Computed values

Nb3Mo (Immm) by PBEsol => polycrystalline transverse sound velocity 2.278 km s⁻¹, θD^el 298.9 K; vs measured: Nb3Mo (alloy, Im-3m): Debye temperature 305 K (calorimetric, low-temperature specific heat)